Simulation summary

formula  symmetry  system  theory  remark  result  experimental value
Ba4As2O(100) surface  I4mm  thickness t = 10.1 Å  N12-SX  -  calculated E_gap 0.8 eV  -
double perovskite CdBa2TeO6  -  neutral O vacancy, supercell of 30 atoms  HSE06  doubtful  calculated width of the largest electronic gap close to E_F 0.523 eV  undoped CdBa2TeO6 (I4/m): band gap = 3.3 eV (powder, diffuse reflectance)
Hf4Y3LaO14  R-3m  -  HSE06  -  calculated E_gap 5.2 eV  -
Cu3CaSi2Ge2O12  C2/m  -  B3LYP  -  compression modulus 238 GPa  -
Ga6InAs7  I-4m2  -  HSE06  -  calculated width of the largest electronic gap close to E_F 1.113 eV; calculated HOMO-LUMO gap 1.113 eV  -
Co3Se4O10Cl2  C2/m  Cu atom occupying a Co lattice site (site 2 of 2), on 1 of 6 sublattice sites  r2SCAN  -  a 7.220 Å; lattice parameter b 13.93 Å; lattice parameter c 5.842 Å; mean dopant–neighbour distance over the 4 closest atoms 2.073 Å; ΔV_atom/V_atom -0.622 %  -
AuMn3N  Pm-3m  -  HSE06  not the ground state  highest spin moment of any atom 3.665 μ_B  -
In2Ni2Rh4BC  I4/mmm  -  HSE06  -  mean atomic volume 13 Å^3/atom  -
Ti6ZrGe4(0001) surface  R-3m  thickness t = 21.1 Å  HSE12s  -  electron work function 4.6 eV  -
NiPd2(001) surface  I4/mmm  thickness t = 5.4 Å  HSE06  doubtful: the cells may be in different spin or electronic states, so their differences needn't come from the stated change  near-Fermi-level density of states (DOS, window half-width ≈ 0.2 eV) 0.301 states/eV per atom; spin polarisation in the vicinity of the Fermi level -17.88 %; highest spin moment of any atom 1.456 μ_B  -
C15 Os2Th  -  Y atom occupying a Th lattice site, 12.5% Y substitution  r2SCAN  -  a 7.679 Å; mean dopant–neighbour distance over the 16 closest atoms 3.194 Å; ΔV_atom/V_atom -0.583 %  -
AlPtCa(100) surface  P4/nmm  thickness t = 10.5 Å  rev-vdW-DF2  -  electron work function 3.7 eV  -
SnHf8  I4/mmm  -  HSE06  -  calculated E_gap 0.0 eV  -
lithium oxide(001) surface  P42/mnm  thickness t = 12.2 Å  LDA  -  ionization potential (IP) 5.2 eV  -
La8IrPt5  I-4  -  MS-B86bl  -  near-Fermi-level density of states (DOS, window half-width ≈ 0.4 eV) 0.861 states/eV per atom  -
Ge6C  C2/m  Sb atom occupying a Ge lattice site (site 5 of 6), on 1 of 24 sublattice sites  r²SCAN+SOC  -  near-Fermi-level density of states (DOS, window half-width ≈ 0.4 eV) 0.090 states/eV per atom  -